Relaxed structures from a DFT study of Pt on Si's site in Si2CN4 (Aea2)

They can include metastable forms and reference structures, such as a clean host or a free molecule. Learned potentials proposed many of the starting structures, and made any amorphous part.

A periodic cell (C24N96PtSi47, charge -2, atomic moments summing to 1.6 μB), relaxed in r2SCAN with forces of up to 0.12 eV/Å left:
168
Lattice="0 -13.9259 0 0 0 -14.5487 10.9346 -6.963 -7.2743" pbc="T T T"
N 10.917 -8.284 -21.499
N 10.198 -16.962 -21.064
C 10.812 -7.195 -20.931
N 10.746 -20.066 -20.336
Si 7.645 -18.109 -19.405
Si 10.386 -16.776 -19.423
Si 8.754 -9.801 -19.418
N 8.38 -8.18 -19.156
C 8.128 -7 -19.159
N 7.824 -5.838 -19.093
N 10.65 -15.139 -18.974
C 10.887 -13.963 -19.046
N 7.53 -10.761 -18.66
N 10.262 -10.17 -18.665
N 8.882 -17.204 -18.625
Si 8.721 -16.783 -16.981
Si 7.684 -11.123 -16.986
Si 4.936 -9.794 -16.974
Si 10.412 -9.776 -16.999
Si 5.976 -4.147 -16.976
C 8.191 -13.952 -16.758
N 10.77 -8.146 -16.751
N 8.315 -15.15 -16.733
N 8.06 -12.751 -16.721
N 5.329 -8.165 -16.716
C 5.454 -6.967 -16.743
N 5.579 -5.767 -16.71
N 7.491 -17.732 -16.22
N 10.235 -17.113 -16.221
N 6.176 -10.754 -16.236
N 3.438 -10.175 -16.242
N 8.902 -10.149 -16.237
N 4.766 -3.171 -16.225
Si 4.905 -16.738 -14.55
Si 10.384 -16.742 -14.556
Pt 0.33 -11.769 -14.586
Si 6.016 -11.093 -14.553
Si 8.746 -9.778 -14.563
Si 2.212 -4.22 -14.553
Si 7.644 -18.066 -14.547
Si 3.235 -9.875 -14.548
N 5.263 -15.106 -14.281
N 10.734 -15.103 -14.303
C 5.455 -13.915 -14.313
C 10.91 -13.911 -14.325
N 5.658 -12.727 -14.285
N 2.858 -8.223 -14.315
N 8.359 -8.152 -14.314
C 2.758 -7.026 -14.34
C 8.184 -6.96 -14.319
N 2.68 -5.816 -14.307
N 8.007 -5.769 -14.262
N 6.131 -17.699 -13.803
N 8.867 -17.1 -13.813
N 2.182 -10.91 -13.78
N 7.542 -10.75 -13.81
N 4.825 -10.101 -13.828
N 10.257 -10.117 -13.802
N 0.678 -3.943 -13.814
N 3.397 -3.193 -13.805
Si 8.717 -16.731 -12.136
Si 2.202 -11.136 -12.135
Si 7.685 -11.085 -12.129
Si 4.927 -9.77 -12.146
Si 10.413 -9.755 -12.122
Si 0.536 -4.214 -12.124
Si 5.979 -4.129 -12.127
Si 3.235 -2.804 -12.137
N 2.838 -15.122 -11.871
N 8.295 -15.105 -11.908
C 8.182 -13.906 -11.9
N 5.306 -8.14 -11.858
N 10.795 -8.133 -11.863
C 5.449 -6.945 -11.888
N 5.591 -5.747 -11.854
C 2.712 -13.92 -11.793
N 8.062 -12.707 -11.837
N 0.18 -5.811 -11.753
N 2.606 -12.731 -11.634
N 7.497 -17.7 -11.387
N 10.229 -17.06 -11.406
N 0.711 -10.703 -11.358
N 6.168 -10.724 -11.391
N 3.437 -10.139 -11.37
N 8.896 -10.111 -11.375
N 2.047 -3.805 -11.38
N 4.761 -3.156 -11.387
Si 7.652 -18.061 -9.707
Si 10.406 -16.79 -9.688
Si 4.919 -16.726 -9.712
Si 0.538 -11.092 -9.713
Si 6.008 -11.086 -9.719
Si 3.273 -9.777 -9.711
Si 8.755 -9.775 -9.686
Si 2.201 -4.141 -9.703
N 10.705 -15.128 -9.452
C 0.001 -13.912 -9.484
C 5.455 -13.905 -9.48
C 10.9 -13.945 -9.479
N 5.64 -12.715 -9.452
C 8.183 -6.964 -9.466
N 7.967 -5.78 -9.47
N 5.267 -15.095 -9.448
N 0.163 -12.721 -9.408
N 8.376 -8.155 -9.414
N 2.908 -8.145 -9.427
C 2.743 -6.952 -9.449
N 2.584 -5.756 -9.4
N 6.133 -17.688 -8.961
N 8.864 -17.118 -8.966
N 7.521 -10.746 -8.962
N 4.795 -10.127 -8.959
N 0.688 -3.775 -8.953
N 3.409 -3.159 -8.954
N 2.049 -10.727 -8.945
N 10.259 -10.164 -8.947
Si 8.729 -16.758 -7.273
Si 2.199 -11.079 -7.274
Si 7.676 -11.13 -7.287
Si 4.951 -9.771 -7.287
Si 10.441 -9.836 -7.257
Si 0.531 -4.13 -7.279
Si 5.981 -4.133 -7.286
Si 3.256 -2.8 -7.279
N 8.122 -15.159 -7.125
C 8.083 -13.958 -7.099
C 5.438 -6.949 -7.061
N 5.529 -5.748 -7.057
N 2.866 -15.103 -7.017
C 2.721 -13.905 -7.04
N 8.018 -12.751 -7.018
N 2.574 -12.71 -7.002
N 5.334 -8.15 -7.008
N 0.147 -5.754 -7.015
N 7.495 -17.763 -6.535
N 0.684 -10.717 -6.531
N 6.163 -10.744 -6.537
N 8.899 -10.187 -6.534
N 3.436 -10.119 -6.546
N 2.046 -3.776 -6.53
N 4.77 -3.152 -6.528
Si 6.014 -11.098 -4.86
Si 3.289 -9.774 -4.867
Si 2.195 -4.137 -4.853
Si 4.923 -16.735 -4.847
Si 0.533 -11.063 -4.843
N 5.265 -15.102 -4.581
C 0.003 -13.896 -4.629
C 5.45 -13.912 -4.62
N 0.144 -12.702 -4.625
N 5.629 -12.722 -4.599
N 2.93 -8.142 -4.604
C 2.749 -6.952 -4.629
N 2.569 -5.76 -4.6
N 2.079 -10.74 -4.154
N 6.136 -17.691 -4.097
N 4.805 -10.125 -4.115
N 0.682 -3.781 -4.106
N 3.409 -3.174 -4.101
Si 2.195 -11.114 -2.457
Si 0.53 -4.173 -2.429
Si 3.242 -2.824 -2.417
N 2.67 -12.747 -2.309
C 2.753 -13.942 -2.244
N 0.15 -5.786 -2.183
N 2.851 -15.144 -2.132
N 0.682 -10.815 -1.835
N 2.049 -3.829 -1.681

A periodic cell (C24N96PtSi47, charge -4), relaxed in r2SCAN:
168
Lattice="0 -13.9259 0 0 0 -14.5487 10.9346 -6.963 -7.2743" pbc="T T T"
N 10.669 -19.968 -21.442
C 10.87 -7.2 -21.443
Pt 10.54 -18.01 -21.348
N 10.047 -15.972 -21.024
Si 7.701 -18.039 -19.451
Si 10.36 -16.68 -19.471
Si 8.785 -9.771 -19.428
N 8.424 -8.145 -19.159
C 8.201 -6.956 -19.224
N 7.935 -5.784 -19.212
C 10.917 -13.977 -18.8
N 7.554 -10.729 -18.654
N 10.276 -10.167 -18.658
N 8.864 -17.12 -18.604
N 10.703 -15.138 -18.583
Si 8.726 -16.75 -16.965
Si 7.709 -11.106 -16.985
Si 10.423 -9.751 -17.001
Si 5.997 -4.161 -16.995
Si 4.928 -9.825 -16.945
N 10.78 -8.116 -16.758
C 8.202 -13.937 -16.703
N 8.109 -12.732 -16.73
N 5.328 -8.189 -16.694
C 5.472 -6.993 -16.743
N 5.623 -5.794 -16.738
N 8.283 -15.136 -16.604
N 7.498 -17.731 -16.216
N 10.231 -17.102 -16.187
N 6.193 -10.775 -16.225
N 3.427 -10.212 -16.227
N 8.915 -10.121 -16.225
N 4.769 -3.208 -16.232
Si 4.893 -16.756 -14.561
Si 7.638 -18.059 -14.544
Si 10.385 -16.742 -14.528
Si 6.044 -11.108 -14.539
Si 3.246 -9.929 -14.519
Si 8.758 -9.77 -14.549
Si 2.22 -4.273 -14.544
N 5.256 -15.121 -14.309
N 10.72 -15.093 -14.264
C 5.476 -13.935 -14.317
C 10.898 -13.904 -14.312
N 5.715 -12.753 -14.267
N 2.917 -8.248 -14.326
N 8.368 -8.146 -14.287
C 2.824 -7.055 -14.34
C 8.183 -6.954 -14.3
N 2.783 -5.839 -14.3
N 7.996 -5.766 -14.249
N 0.226 -1.462 -14.107
N 6.121 -17.706 -13.803
N 8.856 -17.094 -13.806
N 2.228 -10.939 -13.757
N 7.573 -10.763 -13.794
N 4.875 -10.1 -13.821
N 10.27 -10.101 -13.788
N 0.677 -4.06 -13.805
N 3.384 -3.201 -13.814
Si 3.223 -2.79 -12.15
Si 8.705 -16.733 -12.126
Si 2.18 -11.106 -12.138
Si 7.717 -11.076 -12.102
Si 4.944 -9.791 -12.138
Si 10.44 -9.754 -12.103
Si 0.537 -4.257 -12.101
Si 5.96 -4.133 -12.126
N 2.875 -15.103 -11.882
N 8.27 -15.099 -11.926
C 8.199 -13.898 -11.89
N 5.332 -8.154 -11.854
C 5.445 -6.955 -11.887
N 5.559 -5.753 -11.855
C 2.675 -13.91 -11.789
N 8.123 -12.693 -11.806
N 10.864 -8.148 -11.833
N 2.49 -12.736 -11.609
N 0.209 -5.821 -11.644
N 7.477 -17.707 -11.397
N 10.219 -17.058 -11.427
N 6.197 -10.722 -11.376
N 8.916 -10.078 -11.36
N 2.049 -3.792 -11.377
N 4.748 -3.15 -11.395
N 0.74 -10.616 -11.315
N 3.472 -10.167 -11.342
Si 7.646 -17.997 -9.699
Si 10.426 -16.845 -9.685
Si 4.893 -16.689 -9.727
Si 6.036 -11.056 -9.697
Si 0.554 -11.034 -9.703
Si 3.29 -9.769 -9.703
Si 8.79 -9.729 -9.665
Si 2.2 -4.128 -9.704
N 10.856 -15.186 -9.512
N 5.157 -15.035 -9.52
C 0.02 -13.88 -9.48
C 5.435 -13.865 -9.492
N 0.191 -12.69 -9.404
N 5.696 -12.689 -9.413
N 2.959 -8.122 -9.439
N 8.491 -8.085 -9.392
C 2.763 -6.934 -9.445
C 8.227 -6.903 -9.438
N 2.582 -5.741 -9.377
N 7.938 -5.734 -9.448
N 6.112 -17.63 -8.969
N 8.822 -16.981 -9.046
N 3.392 -3.134 -8.953
N 2.065 -10.692 -8.911
N 7.537 -10.676 -8.948
N 10.278 -10.183 -8.939
N 4.813 -10.101 -8.941
N 0.694 -3.749 -8.944
N 7.701 -15.078 -7.487
Si 8.696 -16.581 -7.312
C 7.868 -13.909 -7.268
Si 7.702 -11.106 -7.281
Si 4.974 -9.721 -7.272
Si 0.529 -4.121 -7.277
Si 5.972 -4.04 -7.284
Si 3.228 -2.773 -7.278
Si 2.216 -11.043 -7.248
Si 10.503 -9.873 -7.237
C 5.461 -6.883 -7.067
N 5.568 -5.684 -7.062
N 2.797 -15.082 -7.025
C 2.704 -13.877 -7.035
N 2.607 -12.678 -6.988
N 8.024 -12.722 -7.005
N 5.344 -8.087 -7.019
N 0.137 -5.745 -7.026
N 7.431 -17.575 -6.522
N 0.7 -10.698 -6.506
N 6.189 -10.686 -6.526
N 8.931 -10.165 -6.538
N 3.459 -10.083 -6.525
N 2.038 -3.771 -6.524
N 4.729 -3.109 -6.521
Si 6.045 -11.081 -4.861
Si 2.206 -4.146 -4.851
Si 4.93 -16.729 -4.837
Si 0.543 -11.057 -4.812
Si 3.307 -9.793 -4.835
N 0.149 -12.712 -4.68
C 0.038 -13.906 -4.636
C 5.478 -13.907 -4.617
N 5.681 -12.719 -4.633
N 2.962 -8.153 -4.556
C 2.771 -6.967 -4.616
N 2.59 -5.774 -4.626
N 5.266 -15.093 -4.54
N 2.107 -10.777 -4.154
N 6.147 -17.707 -4.114
N 4.824 -10.145 -4.09
N 0.692 -3.811 -4.1
N 3.411 -3.18 -4.094
Si 2.151 -11.162 -2.423
Si 0.527 -4.214 -2.419
Si 3.234 -2.856 -2.404
N 2.723 -12.786 -2.337
C 2.764 -13.978 -2.231
C 0.028 -7.033 -2.225
N 0.137 -5.823 -2.191
N 2.833 -15.185 -2.098
N 0.617 -10.958 -1.91
N 2.054 -3.884 -1.677

A periodic cell (C24N96PtSi47, charge -3, atomic moments summing to 0.8 μB), relaxed in r2SCAN:
168
Lattice="0 -13.9259 0 0 0 -14.5487 10.9346 -6.963 -7.2743" pbc="T T T"
N 10.144 -16.568 -21.017
Si 7.667 -18.038 -19.381
Si 10.343 -16.606 -19.399
Si 8.764 -9.73 -19.438
C 8.18 -6.924 -19.152
N 8.394 -8.113 -19.149
N 7.92 -5.753 -19.039
C 10.89 -13.885 -18.903
N 10.659 -15.048 -18.69
N 7.545 -10.709 -18.672
N 10.261 -10.106 -18.658
N 8.857 -17.098 -18.588
Si 7.701 -11.09 -17.002
Si 4.934 -9.806 -16.982
Si 10.416 -9.741 -16.989
Si 5.986 -4.151 -16.964
Si 8.704 -16.737 -16.939
C 10.923 -20.84 -16.755
N 8.108 -12.717 -16.766
C 8.19 -13.922 -16.719
N 5.327 -8.175 -16.726
N 10.782 -8.116 -16.711
C 5.467 -6.978 -16.747
N 5.608 -5.78 -16.708
N 8.267 -15.121 -16.608
N 3.436 -10.191 -16.257
N 7.492 -17.721 -16.191
N 10.222 -17.083 -16.191
N 6.183 -10.761 -16.247
N 8.905 -10.116 -16.23
N 4.762 -3.196 -16.214
Si 6.013 -11.108 -14.566
Si 3.223 -9.89 -14.567
Si 8.742 -9.778 -14.551
Si 7.654 -18.063 -14.52
Si 4.912 -16.759 -14.542
Si 10.39 -16.745 -14.523
Si 2.201 -4.218 -14.534
Pt 0.439 -12.05 -14.399
N 5.298 -15.131 -14.286
N 10.754 -15.108 -14.259
C 5.474 -13.938 -14.327
C 10.925 -13.917 -14.312
N 5.671 -12.749 -14.309
N 2.902 -8.222 -14.318
N 8.362 -8.155 -14.272
C 2.758 -7.03 -14.316
C 8.196 -6.96 -14.29
N 2.644 -5.823 -14.253
N 0.138 -1.266 -14.301
N 8.031 -5.767 -14.248
N 6.137 -17.716 -13.783
N 8.875 -17.097 -13.774
N 2.141 -10.901 -13.823
N 7.535 -10.76 -13.811
N 4.816 -10.126 -13.839
N 10.253 -10.137 -13.794
N 0.678 -3.887 -13.807
N 3.406 -3.202 -13.796
Si 2.113 -11.126 -12.182
Si 4.904 -9.807 -12.156
Si 8.746 -16.757 -12.083
Si 7.675 -11.103 -12.128
Si 10.419 -9.801 -12.108
Si 5.988 -4.151 -12.108
Si 0.531 -4.146 -12.124
Si 3.258 -2.787 -12.132
N 2.967 -15.083 -11.872
C 8.214 -13.925 -11.878
N 8.049 -12.728 -11.858
N 5.288 -8.172 -11.864
C 5.446 -6.978 -11.898
N 5.604 -5.781 -11.874
N 8.378 -15.116 -11.848
C 2.69 -13.906 -11.811
N 10.823 -8.189 -11.839
N 0.19 -5.743 -11.754
N 2.441 -12.738 -11.657
N 7.492 -17.694 -11.358
N 10.245 -17.143 -11.362
N 6.152 -10.753 -11.395
N 0.653 -10.635 -11.375
N 3.405 -10.173 -11.394
N 8.893 -10.136 -11.381
N 2.041 -3.742 -11.371
N 4.766 -3.189 -11.366
Si 7.671 -18.078 -9.677
Si 4.931 -16.74 -9.697
Si 6.009 -11.094 -9.715
Si 0.509 -11.042 -9.73
Si 3.261 -9.786 -9.739
Si 8.769 -9.789 -9.691
Si 2.2 -4.126 -9.709
Si 10.466 -16.921 -9.62
N 7.884 -5.824 -9.569
N 5.246 -15.098 -9.468
C 5.453 -13.912 -9.478
N 2.935 -8.14 -9.46
C 2.741 -6.951 -9.488
C 8.19 -6.984 -9.484
N 2.553 -5.759 -9.452
N 10.846 -15.248 -9.427
N 0.129 -12.682 -9.448
N 5.652 -12.723 -9.432
N 8.451 -8.161 -9.404
N 2.026 -10.703 -8.954
N 7.516 -10.73 -8.965
N 10.257 -10.228 -8.955
N 4.78 -10.137 -8.974
N 6.151 -17.682 -8.932
N 8.899 -17.167 -8.93
N 0.692 -3.752 -8.949
N 3.42 -3.177 -8.938
N 7.924 -15.088 -7.393
Si 8.721 -16.644 -7.268
Si 2.196 -11.076 -7.288
Si 7.706 -11.089 -7.286
Si 4.95 -9.759 -7.304
Si 10.479 -9.748 -7.286
Si 0.532 -4.13 -7.281
Si 3.259 -2.806 -7.268
C 8.004 -13.902 -7.211
Si 6.012 -4.1 -7.249
C 2.724 -13.907 -7.065
N 2.582 -12.711 -7.052
N 5.314 -8.127 -7.053
C 10.586 -7.045 -7.082
C 5.467 -6.929 -7.062
N 9.666 -6.197 -7.078
N 2.866 -15.105 -7.024
N 8.066 -12.705 -6.989
N 0.162 -5.76 -7.031
N 5.601 -5.733 -7.015
N 3.439 -10.124 -6.553
N 8.916 -10.109 -6.553
N 7.498 -17.656 -6.491
N 0.69 -10.734 -6.518
N 6.176 -10.713 -6.549
N 2.041 -3.776 -6.521
N 4.766 -3.148 -6.506
Si 6.037 -11.08 -4.875
Si 3.289 -9.8 -4.867
Si 4.916 -16.725 -4.825
Si 0.552 -11.108 -4.829
Si 2.202 -4.156 -4.846
N 0.21 -12.765 -4.667
N 5.252 -15.086 -4.566
C 0.047 -13.954 -4.634
C 5.473 -13.902 -4.627
N 5.691 -12.717 -4.625
N 2.93 -8.163 -4.611
C 2.77 -6.971 -4.641
N 2.618 -5.775 -4.621
N 2.096 -10.779 -4.154
N 6.133 -17.68 -4.079
N 4.812 -10.133 -4.123
N 0.679 -3.85 -4.101
N 3.397 -3.174 -4.088
Si 2.22 -11.195 -2.455
N 2.851 -12.789 -2.41
Si 0.522 -4.252 -2.416
Si 3.228 -2.858 -2.397
C 2.822 -13.981 -2.26
C 0.04 -7.092 -2.19
N 0.168 -5.882 -2.194
N 2.834 -15.182 -2.093
N 0.706 -11.007 -1.818
N 2.046 -3.883 -1.676

A periodic cell (C24N96PtSi47, charge -1, atomic moments summing to 0.8 μB), relaxed in r2SCAN with forces of up to 0.10 eV/Å left:
168
Lattice="0 -13.9259 0 0 0 -14.5487 10.9346 -6.963 -7.2743" pbc="T T T"
N 10.855 -8.293 -21.544
N 10.2 -17.242 -21.086
C 10.921 -7.176 -21.057
Si 10.425 -16.871 -19.45
Si 7.638 -18.121 -19.409
Si 8.765 -9.83 -19.415
N 10.735 -15.205 -19.218
N 8.444 -8.186 -19.195
C 8.164 -7.012 -19.181
N 7.854 -5.848 -19.105
N 8.898 -17.204 -18.662
N 10.271 -10.215 -18.663
N 7.525 -10.749 -18.641
Si 8.741 -16.769 -17.011
Si 7.688 -11.105 -16.967
Si 10.431 -9.799 -17.001
Si 4.957 -9.734 -16.967
Si 5.954 -4.073 -16.98
N 8.379 -15.126 -16.799
C 8.205 -13.933 -16.776
N 10.801 -8.167 -16.783
N 8.025 -12.741 -16.698
N 5.284 -8.087 -16.71
C 5.401 -6.885 -16.726
N 5.505 -5.681 -16.683
N 7.488 -17.689 -16.246
N 10.247 -17.121 -16.235
N 4.775 -16.954 -16.241
N 6.191 -10.686 -16.221
N 3.475 -10.18 -16.219
N 8.922 -10.146 -16.232
Pt 0.457 -11.614 -14.742
Si 7.637 -18.049 -14.576
Si 10.39 -16.738 -14.567
Si 8.759 -9.761 -14.561
Si 2.234 -4.144 -14.572
Si 4.913 -16.663 -14.543
Si 6.025 -11.037 -14.541
Si 3.282 -9.803 -14.53
N 2.871 -8.158 -14.357
C 2.791 -6.958 -14.409
N 2.727 -5.749 -14.414
N 10.72 -15.094 -14.327
C 5.439 -13.85 -14.287
C 10.91 -13.904 -14.318
N 5.619 -12.659 -14.287
N 8.374 -8.134 -14.318
C 8.172 -6.946 -14.342
N 7.963 -5.759 -14.309
N 5.254 -15.041 -14.229
N 6.132 -17.653 -13.824
N 8.873 -17.109 -13.833
N 2.233 -10.847 -13.754
N 7.555 -10.732 -13.801
N 10.272 -10.095 -13.801
N 4.854 -10.023 -13.802
N 0.697 -3.924 -13.813
N 3.404 -3.133 -13.8
N 0.088 -13.032 -13.3
Si 8.688 -16.713 -12.17
Si 5.97 -4.106 -12.15
Si 2.254 -11.137 -12.11
Si 7.695 -11.078 -12.12
Si 4.955 -9.739 -12.109
Si 10.417 -9.731 -12.122
Si 0.551 -4.248 -12.128
Si 3.234 -2.798 -12.119
N 8.211 -15.101 -11.992
C 10.907 -20.822 -11.879
C 8.152 -13.899 -11.933
N 10.792 -8.099 -11.867
C 0.001 -7.058 -11.907
C 5.452 -6.924 -11.875
N 5.563 -5.724 -11.905
N 2.798 -15.127 -11.823
C 2.742 -13.919 -11.773
N 8.082 -12.698 -11.826
N 5.34 -8.12 -11.779
N 0.193 -5.864 -11.804
N 2.699 -12.722 -11.644
N 7.493 -17.704 -11.404
N 10.214 -16.992 -11.424
N 0.737 -10.762 -11.355
N 6.179 -10.719 -11.376
N 3.455 -10.115 -11.351
N 8.907 -10.101 -11.37
N 2.059 -3.834 -11.383
N 4.768 -3.132 -11.39
Si 7.639 -18.075 -9.727
Si 4.924 -16.723 -9.713
Si 10.305 -16.592 -9.737
Si 0.556 -11.118 -9.697
Si 6.011 -11.099 -9.707
Si 3.282 -9.779 -9.686
Si 8.74 -9.786 -9.682
Si 2.215 -4.155 -9.7
N 10.322 -14.898 -9.584
C 0.029 -13.935 -9.481
C 5.464 -13.914 -9.467
C 10.82 -13.806 -9.518
N 5.628 -12.721 -9.456
C 8.177 -6.976 -9.463
N 7.984 -5.786 -9.48
N 5.301 -15.107 -9.415
N 0.191 -12.744 -9.381
N 2.913 -8.155 -9.384
N 8.36 -8.166 -9.391
C 2.756 -6.962 -9.422
N 2.604 -5.766 -9.388
N 6.121 -17.72 -8.974
N 8.838 -17.112 -8.979
N 3.411 -3.155 -8.962
N 7.524 -10.769 -8.947
N 2.061 -10.74 -8.928
N 10.246 -10.17 -8.948
N 4.8 -10.136 -8.937
N 0.704 -3.791 -8.945
Si 8.73 -16.834 -7.281
Si 7.667 -11.178 -7.278
Si 2.202 -11.075 -7.252
Si 10.422 -9.873 -7.26
Si 4.959 -9.783 -7.266
Si 0.541 -4.128 -7.265
Si 5.957 -4.148 -7.296
Si 3.257 -2.787 -7.29
N 5.501 -5.758 -7.052
N 8.347 -15.203 -6.968
N 2.874 -15.09 -7.033
C 8.168 -14.014 -7.038
C 2.72 -13.894 -7.027
N 7.972 -12.82 -7.048
N 2.563 -12.701 -6.956
N 5.352 -8.164 -6.978
C 5.431 -6.961 -7.046
N 0.159 -5.749 -6.974
N 7.473 -17.781 -6.542
N 6.162 -10.768 -6.519
N 0.688 -10.699 -6.51
N 8.903 -10.248 -6.523
N 3.436 -10.114 -6.514
N 2.058 -3.763 -6.523
N 4.77 -3.14 -6.54
Si 4.94 -16.691 -4.87
Si 6.004 -11.074 -4.835
Si 0.512 -11.038 -4.827
Si 3.274 -9.745 -4.841
Si 2.225 -4.088 -4.841
N 5.343 -15.072 -4.623
C 5.459 -13.874 -4.602
N 0.083 -12.659 -4.559
N 2.853 -8.117 -4.581
C 2.75 -6.913 -4.602
N 2.645 -5.71 -4.567
N 5.566 -12.675 -4.514
N 6.132 -17.673 -4.111
N 2.078 -10.763 -4.112
N 4.806 -10.064 -4.105
N 0.706 -3.735 -4.103
N 3.411 -3.058 -4.103
Si 2.126 -10.97 -2.394
Si 0.571 -4.096 -2.426
Si 3.251 -2.663 -2.427
N 2.85 -14.919 -2.186
N 0.371 -5.742 -2.134
C 2.453 -13.794 -2.023
N 2.028 -12.65 -1.826
N 0.703 -10.36 -1.769
N 2.057 -3.645 -1.671

A periodic cell (C24N96PtSi47, charge +1, atomic moments summing to 0.8 μB), relaxed in r2SCAN with forces of up to 0.14 eV/Å left:
168
Lattice="0 -13.9259 0 0 0 -14.5487 10.9346 -6.963 -7.2743" pbc="T T T"
N 10.843 -8.325 -21.57
C 10.665 -7.161 -21.366
N 10.439 -19.895 -21.123
N 10.228 -17.08 -21.063
Si 7.644 -18.119 -19.375
Si 10.409 -16.793 -19.372
Si 8.755 -9.822 -19.412
N 8.424 -8.177 -19.244
C 8.166 -7 -19.16
N 10.762 -15.168 -19.11
N 7.904 -5.829 -19.028
N 7.521 -10.755 -18.659
N 10.271 -10.184 -18.666
N 8.889 -17.166 -18.647
Si 8.73 -16.76 -16.979
Si 7.681 -11.112 -16.982
Si 10.427 -9.81 -16.987
Si 4.978 -9.725 -17.004
Si 5.965 -4.09 -16.961
C 8.189 -13.936 -16.753
N 8.368 -15.128 -16.746
N 8.002 -12.744 -16.705
N 10.792 -8.182 -16.746
N 5.279 -8.093 -16.709
C 5.409 -6.893 -16.719
N 5.517 -5.693 -16.663
N 3.483 -10.176 -16.252
N 7.497 -17.706 -16.228
N 10.249 -17.121 -16.231
N 6.181 -10.692 -16.237
N 8.914 -10.164 -16.236
N 4.782 -3.049 -16.224
Pt 0.46 -11.462 -14.653
Si 7.657 -18.075 -14.558
Si 10.4 -16.749 -14.557
Si 6.005 -11.068 -14.568
Si 3.288 -9.755 -14.593
Si 8.749 -9.783 -14.564
Si 2.257 -4.131 -14.565
Si 4.945 -16.688 -14.528
N 2.833 -8.15 -14.39
C 2.78 -6.945 -14.41
N 2.729 -5.742 -14.386
N 10.764 -15.123 -14.294
C 5.453 -13.879 -14.294
N 5.58 -12.681 -14.323
N 8.371 -8.16 -14.311
C 8.192 -6.968 -14.333
N 8.01 -5.777 -14.294
N 5.312 -15.073 -14.206
N 6.151 -17.686 -13.804
N 8.885 -17.117 -13.814
N 2.148 -10.784 -13.81
N 7.523 -10.746 -13.811
N 4.791 -10.085 -13.812
N 10.26 -10.141 -13.804
N 0.721 -3.908 -13.801
N 3.425 -3.138 -13.787
Si 8.713 -16.748 -12.148
Si 2.214 -11.13 -12.115
Si 7.677 -11.109 -12.136
Si 4.939 -9.771 -12.122
Si 10.41 -9.774 -12.131
Si 0.563 -4.21 -12.108
Si 5.998 -4.146 -12.134
Si 3.274 -2.829 -12.101
C 10.912 -20.869 -11.869
N 8.286 -15.134 -11.899
C 2.725 -13.953 -11.855
C 8.173 -13.934 -11.913
N 2.568 -12.759 -11.874
N 8.06 -12.734 -11.868
N 10.776 -8.141 -11.861
C 0.006 -7.014 -11.851
C 5.455 -6.959 -11.884
N 5.607 -5.765 -11.88
N 2.871 -15.147 -11.781
N 5.3 -8.154 -11.826
N 0.177 -5.822 -11.802
N 7.521 -17.738 -11.383
N 10.249 -17.049 -11.392
N 0.701 -10.785 -11.373
N 6.159 -10.749 -11.393
N 3.427 -10.157 -11.375
N 8.897 -10.144 -11.379
N 2.074 -3.832 -11.372
N 4.797 -3.172 -11.367
Si 7.656 -18.129 -9.715
Si 4.953 -16.755 -9.688
Si 10.317 -16.622 -9.732
Si 0.534 -11.135 -9.691
Si 5.991 -11.123 -9.721
Si 3.261 -9.796 -9.696
Si 8.74 -9.829 -9.697
Si 2.225 -4.166 -9.689
N 10.435 -14.97 -9.468
C 5.474 -13.942 -9.469
C 10.899 -13.857 -9.472
N 5.606 -12.744 -9.471
N 8.003 -5.833 -9.46
C 0.009 -0.024 -9.471
N 5.345 -15.138 -9.405
N 0.161 -12.755 -9.413
N 2.884 -8.175 -9.433
N 8.441 -8.2 -9.366
C 2.746 -6.978 -9.448
C 8.214 -7.018 -9.447
N 2.608 -5.782 -9.402
N 7.509 -10.788 -8.963
N 4.782 -10.154 -8.96
N 10.246 -10.246 -8.952
N 3.433 -3.179 -8.952
N 6.161 -17.742 -8.946
N 8.893 -17.19 -8.945
N 2.047 -10.766 -8.945
N 0.706 -3.807 -8.95
Si 8.695 -16.81 -7.276
Si 7.646 -11.169 -7.291
Si 2.203 -11.109 -7.266
Si 10.411 -9.97 -7.276
Si 4.941 -9.795 -7.285
Si 0.548 -4.152 -7.269
Si 5.982 -4.175 -7.269
Si 3.278 -2.809 -7.28
C 8.151 -14 -7.052
N 8.292 -15.198 -7.002
N 2.9 -15.114 -7.019
C 2.739 -13.92 -7.031
N 7.993 -12.807 -7.048
N 2.577 -12.727 -6.976
N 5.333 -8.181 -7.008
C 0.003 -6.967 -7.035
C 5.444 -6.981 -7.039
N 0.176 -5.774 -6.988
N 5.551 -5.782 -7.008
N 7.508 -17.796 -6.516
N 6.152 -10.776 -6.535
N 0.685 -10.746 -6.521
N 8.899 -10.25 -6.529
N 3.421 -10.126 -6.534
N 2.064 -3.777 -6.526
N 4.793 -3.164 -6.527
Si 4.948 -16.707 -4.858
Si 5.996 -11.089 -4.851
Si 3.271 -9.751 -4.864
Si 2.235 -4.116 -4.851
Si 0.525 -11.098 -4.847
N 5.338 -15.086 -4.599
C 5.454 -13.888 -4.6
N 2.817 -8.146 -4.568
C 2.739 -6.939 -4.603
N 2.655 -5.735 -4.571
N 0.114 -12.707 -4.531
N 5.56 -12.687 -4.53
N 6.142 -17.682 -4.09
N 2.083 -10.794 -4.118
N 4.803 -10.071 -4.129
N 0.707 -3.774 -4.112
N 3.417 -3.087 -4.1
Si 2.206 -11.043 -2.433
Si 0.599 -4.128 -2.443
Si 3.272 -2.702 -2.431
N 2.873 -14.952 -2.178
N 0.417 -5.781 -2.143
C 2.5 -13.825 -2.022
N 2.094 -12.672 -1.821
N 0.76 -10.415 -1.737
N 2.065 -3.657 -1.665
